Computed values

CaF2-type nickel disilicide by GFN1-xTB (tight binding) → cell volume per atom 15 Å^3/atom [observed: volume 13.17 Å³/atom (diffraction)]
MgGeN₂ (magnesium germanium nitride) (P3m1) by r2SCAN (remark: without LO-TO splitting) → highest phonon wavenumber at q = 0 (without LO–TO splitting) 834 cm^-1
cubic tin monotelluride by PBE → cell volume per atom 33 Å^3/atom [observed: volume 31.11 Å³/atom (diffraction)]
PbSnPAs (R3m) by MACE-MPA-0+D3(BJ) (machine-learned potential) → cell volume per atom 32 Å^3/atom
ordered Ge₀.₅Si₀.₅C (P6̄m2), +0.5% uniaxial strain along [0001] by vdW-DF-cx → directional harmonic mean hole mass ⟨1/mh*⟩⁻¹ 0.468 m₀
TaNbVN3 (Amm2) by r2SCAN → calculated band gap 0.0 eV
Ga₆TeSe₂S₃, two-dimensional crystal, -1.6% uniaxial strain along a shortest lattice vector by PBEsol → CBM effective mass 0.19 m₀
Ga3AlN4 (P3m1), -0.5% biaxial strain in the (10-10) plane by PBEsol → unit-cell edge length c 10.23 Å, crystallographic density Dx 5.477 g/cm³, average nearest-neighbor distance 1.920 Å, shortest Al nearest-neighbour distance 1.890 Å, longest Al–neighbour distance in the first coordination sphere 1.914 Å, strain perpendicular to the (101̄0) plane 0.324 %
R-phase BFO, at 10 GPa by PBE → volume change -8.001 %
ordered Ge₀.₈Sn₀.₂Se₀.₂Te₀.₈ (R3m) by PBEsol → heat of formation -0.2 eV per atom
Sr₃Zr₂SnO₉ (P4/mmm) by PBEsol → crystallographic density Dx 5.639 g/cm³, average nearest-neighbor distance 2.215 Å, a 4.120 Å, unit-cell edge length c 12.28 Å, ⟨d⟩ from the Zr site to its 6 NNs 2.061 Å
Ta (Fm-3m) by AM05 → density of states N(E) averaged over approximately EF ± 0.2 eV 1.198 states/eV per atom, Fermi-surface average of vF 5.716 10⁵ m/s
TiSnSe₄ (P2/m), -2% biaxial strain in the (100) plane by LDA → cell volume per atom 22 Å^3/atom
CoAg₂Cu (Ama2) by EAM (force field) → cell volume per atom 15 Å^3/atom
PtTe (R-3m) by r2SCAN → density of states N(E) averaged over approximately EF ± 0.2 eV 0.438 states/eV per atom, Fermi-surface average of vF 8.561 10⁵ m/s
ScPbPBr2 (P-6m2) by HSEsol → calculated band gap 1.6 eV
ScPb₂NbO₆ (Pmm2) by TPSS (remark: without LO-TO splitting) → highest phonon wavenumber at q = 0 (without LO–TO splitting) 726 cm^-1
Mn₂FePtZn₄ (Pmmm), +1% uniaxial strain along [100] by PBE → density of states N(E) averaged over approximately EF ± 0.2 eV 0.570 states/eV per atom, spin polarization P close to the Fermi level -50.79 %, largest atomic spin magnetic moment 3.548 Bohr magnetons
Al5GaP6 (P31m), -1.6% biaxial strain in the (0001) plane by r²SCAN+D3(BJ)-ATM (remark: without LO-TO splitting) → highest phonon wavenumber at q = 0 (without LO–TO splitting) 465 cm^-1
PbHgTe₂ (R3̄m), at 1 GPa by r2SCAN → volume change -2.059 %
LaSnAlTiO₆ (F4̄3m), -1% uniaxial strain along [111] by MACE-MPA-0+D3(BJ) (machine-learned potential) → strain energy 0.297 meV per atom, uniaxial stress (tension positive) -2.952 GPa
In₄Ga₂P₃Sb₃ (Cm), -1.6% biaxial strain in the (001) plane by MACE-MPA-0+D3(BJ) (machine-learned potential) → cell volume per atom 27 Å^3/atom
CuMnSb (I4̄m2), +1% biaxial strain in the (001) plane by PBEsol → magnetic moment 0.0 μ_B/atom
ordered Hf₀.₅Zr₀.₅MoSi (Pmc2₁) by MS2 (remark: doubtful: it includes the strain energy of another functional's geometry) → heat of formation -0.7 eV per atom